RbRhS2 (space group R3m, no. 160) by DFT (PBEsol) => elastic constant C13 40.82 GPa, elastic constant C33 103.1 GPa, elastic constant C44 31.73 GPa, Poisson's ratio (Hill average) 0.280, longitudinal speed of sound in a polycrystal 4.857 km/s, transverse speed of sound in a polycrystal 2.685 km/s
Ag2CuAl (space group P4/mmm, no. 123), lattice fixed to that of Ni2CuAl by HSE06 hybrid DFT => elastic constant C13 428.5 GPa, elastic constant C33 428.5 GPa, elastic constant C44 214.7 GPa, Poisson's ratio (Hill average) 0.416, longitudinal speed of sound in a polycrystal 6.882 km/s, transverse speed of sound in a polycrystal 2.605 km/s
UAsS (space group I4/mmm, no. 139) by DFT (PBEsol) => elastic constant C13 47.62 GPa, elastic constant C33 188.2 GPa, elastic constant C44 62.80 GPa, largest spin moment on one atom 1.804 μB, Poisson's ratio (Hill average) 0.262, longitudinal speed of sound in a polycrystal 4.355 km/s; vs measured: UAsS (P4/nmm): ordered moment 1.24 μB (for U, 4 K, neutron powder diffraction)
WOs2Ni (space group P4/mmm) by r2SCAN meta-GGA => elastic constant C13 270.8 GPa, elastic constant C33 496.0 GPa, elastic constant C44 228.8 GPa, Poisson's ratio (Hill average) 0.272, longitudinal speed of sound in a polycrystal 5.545 km/s, transverse speed of sound in a polycrystal 3.105 km/s
MgCu2SiS4 (space group I-42m, no. 121) by DFT (PBEsol) => elastic constant C13 69.33 GPa, elastic constant C33 101.4 GPa, elastic constant C44 40.68 GPa, Poisson's ratio (Hill average) 0.341, longitudinal speed of sound in a polycrystal 5.957 km/s, transverse speed of sound in a polycrystal 2.929 km/s
Mg2SiSe4 (space group P-3m1, no. 164) by DFT (PBEsol) => elastic constant C13 26.43 GPa, elastic constant C33 118.6 GPa, elastic constant C44 21.77 GPa, median energy of the optical transitions 5.521 eV, Poisson's ratio (Hill average) 0.301, longitudinal speed of sound in a polycrystal 4.290 km/s
Cs2TlCl5 (space group I4mm, no. 107) by DFT (PBEsol) => elastic constant C13 8.72 GPa, elastic constant C33 14.44 GPa, elastic constant C44 2.78 GPa, Poisson's ratio (Hill average) 0.362, longitudinal speed of sound in a polycrystal 1.971 km/s, transverse speed of sound in a polycrystal 0.918 km/s
CaMgC2N4 (space group R-3m, no. 166) by DFT (PBEsol) => elastic constant C13 62.39 GPa, elastic constant C33 292.4 GPa, elastic constant C44 5.51 GPa, Poisson's ratio (Hill average) 0.388
Li2NbVS4 (space group P-6m2, no. 187) by DFT (PBEsol) => elastic constant C13 39.33 GPa, elastic constant C33 138.8 GPa, elastic constant C44 54.99 GPa, Poisson's ratio (Hill average) 0.208, longitudinal speed of sound in a polycrystal 6.529 km/s, transverse speed of sound in a polycrystal 3.966 km/s
Rb2SrF2I2 (space group I4/mmm, no. 139), lattice fixed to that of Rb2CaF2I2 by r2SCAN meta-GGA => elastic constant C13 9.08 GPa, elastic constant C33 41.37 GPa, elastic constant C44 9.45 GPa, Poisson's ratio (Hill average) 0.264, longitudinal speed of sound in a polycrystal 3.438 km/s, transverse speed of sound in a polycrystal 1.946 km/s
kotulskite (PdTe) (space group P63/mmc) by DFT (PBEsol) => elastic constant C13 85.96 GPa, elastic constant C33 173.7 GPa, elastic constant C44 21.53 GPa, Poisson's ratio (Hill average) 0.405, longitudinal speed of sound in a polycrystal 4.011 km/s, transverse speed of sound in a polycrystal 1.605 km/s
FeRh4ZnSn2 (space group P4/mmm) by rVV10 (remark: not the ground state) => elastic constant C13 150.4 GPa, elastic constant C33 202.6 GPa, elastic constant C44 76.77 GPa, largest spin moment on one atom 3.134 μB, magnetocrystalline anisotropy (positive for an easy axis) -0.062 meV/atom, magnetocrystalline anisotropy per volume (positive for an easy axis) -0.636 MJ/m³
ordered In0.2Al0.8P0.8As0.2 (space group I-4, no. 82) by r2SCAN meta-GGA => elastic constant C13 62.40 GPa, elastic constant C33 125.9 GPa, elastic constant C44 61.20 GPa, Poisson's ratio (Hill average) 0.263, Vickers hardness (empirical estimate) 7.088 GPa, longitudinal speed of sound in a polycrystal 6.754 km/s
Sr2SeI2 (space group R-3m, no. 166) by DFT-LDA => elastic constant C13 15.75 GPa, elastic constant C33 35.01 GPa, elastic constant C44 12.21 GPa, Poisson's ratio (Hill average) 0.274
Ba6Mo2N6O (space group R-3) by r2SCAN meta-GGA => elastic constant C13 42.32 GPa, elastic constant C33 58.77 GPa, elastic constant C44 26.76 GPa, Poisson's ratio (Hill average) 0.303, longitudinal speed of sound in a polycrystal 3.962 km/s, transverse speed of sound in a polycrystal 2.107 km/s
BeMg4Te5 (space group I-4) by DFT (PBEsol) => elastic constant C13 34.17 GPa, elastic constant C33 54.02 GPa, elastic constant C44 19.87 GPa, Poisson's ratio (Hill average) 0.336, longitudinal speed of sound in a polycrystal 3.870 km/s, transverse speed of sound in a polycrystal 1.921 km/s
MoRuGe (space group P-6m2) by r2SCAN meta-GGA => elastic constant C13 94.08 GPa, elastic constant C33 479.8 GPa, elastic constant C44 73.86 GPa, Poisson's ratio (Hill average) 0.329, longitudinal speed of sound in a polycrystal 6.082 km/s, transverse speed of sound in a polycrystal 3.070 km/s
Fe6GaIn (space group P4/mmm) by r2SCAN meta-GGA => elastic constant C13 128.7 GPa, elastic constant C33 169.7 GPa, elastic constant C44 112.1 GPa, largest spin moment on one atom 2.695 μB, Poisson's ratio (Hill average) 0.342
NaGaGeSe4 (space group I-4, no. 82) by DFT (PBEsol) => elastic constant C13 17.05 GPa, elastic constant C33 22.50 GPa, elastic constant C44 14.60 GPa, Poisson's ratio (Hill average) 0.295, longitudinal speed of sound in a polycrystal 2.830 km/s, transverse speed of sound in a polycrystal 1.527 km/s
As2S2Se (space group R-3m, no. 166), lattice fixed to that of Sc2S2Se by r2SCAN+D3(BJ) => elastic constant C13 11.43 GPa, elastic constant C33 27.30 GPa, elastic constant C44 17.16 GPa, Poisson's ratio (Hill average) 0.195
Cu2MoSe4 (space group I-42m, no. 121) by DFT-LDA => elastic constant C13 15.25 GPa, elastic constant C33 36.42 GPa, elastic constant C44 11.65 GPa, Poisson's ratio (Hill average) 0.254
Li2TeBr6 (space group R-3, no. 148) by rev-vdW-DF2 => elastic constant C13 6.76 GPa, elastic constant C33 21.94 GPa, elastic constant C44 5.77 GPa, Poisson's ratio (Hill average) 0.254
Cr2InC (space group R3m, no. 160) by DFT (PBEsol) => elastic constant C13 104.7 GPa, elastic constant C33 323.7 GPa, elastic constant C44 97.01 GPa, Poisson's ratio (Hill average) 0.255, longitudinal speed of sound in a polycrystal 6.379 km/s, transverse speed of sound in a polycrystal 3.660 km/s
CsBiS2 (space group R3m, no. 160), lattice fixed to that of RbBiS2 by DFT (PBEsol) => elastic constant C13 40.43 GPa, elastic constant C33 91.06 GPa, elastic constant C44 30.74 GPa, Poisson's ratio (Hill average) 0.307, longitudinal speed of sound in a polycrystal 3.743 km/s, transverse speed of sound in a polycrystal 1.977 km/s